Simulation summary

The (110) surface of ZnO in F-43m (4.9 Å film) was studied in PBE0@PBE, where its ionization energy equals 7.83 eV. Experiment gives ZnO (P63mc) an ionisation energy of 7.3 eV (n-type, depends on adsorbed gases).
Within DFT (PBEsol), cubic NSc is found to have a volume of 11.2 Å³/atom. When NSc (Fm-3m) is measured, the volume is 10.94 Å³/atom (diffraction).
Within DFT (PBEsol), a sheet of Sc3BiS2Se2Te2 (remark: doubtful) is found to have an electron affinity of 5.26 eV.
Br$_{S}$ (site 2 of 2) in KS in P-62m (5.56% Br) was studied in DFT (PBE) (remark: doubtful), where its net spin moment of the cell equals 0.492 μB and its largest spin moment on one atom equals 0.191 μB.
the (100) NbTi surface in Cmmm (9.8 Å film) was studied in revPBE+SOC, where its work function equals 3.35 eV.
B$_{Si}$ (4-fold site) in CGeSi$_2$ in P3m1 (1 in 18) was studied in GFN1-xTB (tight binding), where its density of states within about 0.4 eV of the Fermi level equals 0.102 states/eV per atom.
Within PET-MAD-S 1.6 (machine-learned potential), F$_{S}$ (next to 3 Mo) in MoS$_2$Se$_2$Ti in P3m1 (1 in 8) (remark: doubtful: it includes the strain energy of another functional's geometry) is found to have a substitution energy of -0.65 eV.
Within DFT (r2SCAN), HfNb2VC4 in R3m is found to have an energy of formation of -0.74 eV/atom.
S$_{i}^{0}$ in 2H-MoS$_2$ in P6$_3$/mmc (under +0.75% of biaxial strain in the (0001) plane, 24-atom cell, Mo-rich) was studied in DFT-LDA, where its defect formation energy equals 4.19 eV.
Within DFT (PBEsol), Ga2Al2GeO8 in C2/m is found to have a lattice constant a of 11.94 Å, a lattice constant b of 2.955 Å, a lattice constant c of 9.302 Å, a density of 4.867 g/cm³, a mean distance to the nearest neighbour of 1.848 Å and a β of the conventional cell of 125.0 °.
Within SevenNet-0 (machine-learned potential), P$_{N}$ (next to 2 Hf and 4 Ti) in ordered Hf$_{0.2}$Ti$_{0.8}$N in C2/m (1 in 15) is found to have a substitution energy of 3.09 eV.
Within DFT (PBEsol), a neutral Ge vacancy (site 3 of 3) in Sn4SiGe3 in Pm (32-atom cell) is found to have a mean outward shift of the defect site's first shell of neighbours of -0.479 Å and a largest shift of a host atom of 0.618 Å.
Mg$_{Si}$ (site 6 of 8) in ordered Ge$_{0.2}$Si$_{0.8}$ in Cm (1 in 24) was studied in DFT-LDA (remark: doubtful: it includes the strain energy of another functional's geometry), where its substitution energy equals 2.06 eV.
Within DFT (PBE), Cd$_2$MgTe$_4$Zn in Cm is found to have a bulk modulus of 37 GPa.
Within DFT (PBE), Ba$_{La}$ (site 4 of 5) in La$_5$O$_9$Y in P3m1 (1 in 15) is found to have a lattice constant a of 3.920 Å, a lattice constant c of 18.52 Å, a mean distance from the doped site to its 4 nearest neighbours of 2.582 Å and a change in volume per atom of 1.352 %.
ordered W$_{0.5}$Mo$_{0.5}$Te$_2$ in Cm was studied in PBE+D3(BJ) (remark: doubtful), where its mean electron mass equals 0.45 m_e.
Within PBE+D3(BJ), Sc substituting for Ti in TiMoS4 in P-6m2 (1 in 4) is found to have a lattice constant a of 3.252 Å, a lattice constant c of 11.69 Å, a mean distance from the doped site to its 6 nearest neighbours of 2.488 Å and a change in volume per atom of 0.658 %.
Within rev-vdW-DF2, a neutral Mo vacancy (next to 3 Se and 3 Te) in Mo2Se3Te in P3m1 (24-atom cell, from the pure elements) is found to have a defect formation energy of 3.64 eV.
Within DFT (PBEsol), S$_{N}$ (site 2 of 3) in CMo$_3$N$_3$Nb in P3m1 (1 in 12) is found to have a density of states within about 0.4 eV of the Fermi level of 0.397 states/eV per atom.
V$_{Ru}^{0}$ (site 4 of 5) in Pt$_3$Ru$_5$ in Pmm2 (32-atom cell, Pt-rich) was studied in DFT (PBE), where its defect formation energy equals 1.67 eV.
Within AM05, Zr$_{Ta}^{0}$ (site 1 of 2) in N$_6$Nb$_3$Ta$_2$Zr in Cm (36-atom cell) is found to have a density of states within about 0.4 eV of the Fermi level of 0.288 states/eV per atom.
the (11-20) In$_3$P$_2$Sb surface in P3m1 (6.5 Å film) was studied in DFT (PBEsol), where its surface energy equals 0.55 J/m2.
Within DFT (PBEsol), the (110) thortveitite-type O$_7$Si$_2$Y$_2$ surface (10.7 Å film) is found to have a surface energy of 1.04 J/m2.
Within DFT (PBE), a slab model of the (10-10) surface of CNb$_2$ (about 11 Å thick, with Ti for the outermost Nb) is found to have a density of states within about 0.2 eV of the Fermi level of 0.663 states/eV per atom, a spin polarisation near the Fermi level of 44.01 % and a largest spin moment on one atom of 0.341 μB.
The (110) surface of C in Fd-3m (5.0 Å film, hydrogen-capped) was studied in HSE06@PBE, where its ionization energy equals 4.11 eV.
the (100) Ge$_2$NiZr surface in Pmn2$_1$ (5.9 Å film) was studied in DFT (PBEsol), where its mean distance to the nearest neighbour equals 2.500 Å, its distance between the film's outermost nuclei equals 4.319 Å and its shortest distance between two atoms equals 2.321 Å.
ordered Ga$_{0.75}$Al$_{0.25}$N in Pmc2$_1$ was studied in DFT (PBE), where its lattice constant a equals 3.196 Å, its lattice constant b equals 11.07 Å, its lattice constant c equals 5.195 Å, its density equals 5.281 g/cm³, its mean distance to the nearest neighbour equals 1.935 Å and its mean distance from Ga to its 4 nearest neighbours equals 1.969 Å.
3R-Se$_2$Ta in R3m was studied in r²SCAN+rVV10, where its density of states within about 0.2 eV of the Fermi level equals 0.743 states/eV per atom and its mean Fermi velocity equals 2.837 10⁵ m/s.
Within BLYP, La$_2$O$_4$Pb in Cmcm is found to have a hole mass (harmonic mean over directions) of 1.359 m_e.
The (001) surface of Au in I4/mmm (8.6 Å film) was studied in DFT (PBEsol), where its work function equals 4.97 eV. Experiment gives Au (fcc, Fm-3m) a work function of 5.47 eV (single crystal, (001) face).
AsGa$_3$In$_3$Sb$_5$ in Cm was studied in LAK, where its mean electron mass equals 0.02 m_e.
ordered Sn$_{0.125}$Ge$_{0.875}$ in Pmm2 was studied in GFN1-xTB (tight binding), where its density of states within about 0.4 eV of the Fermi level equals 0.062 states/eV per atom.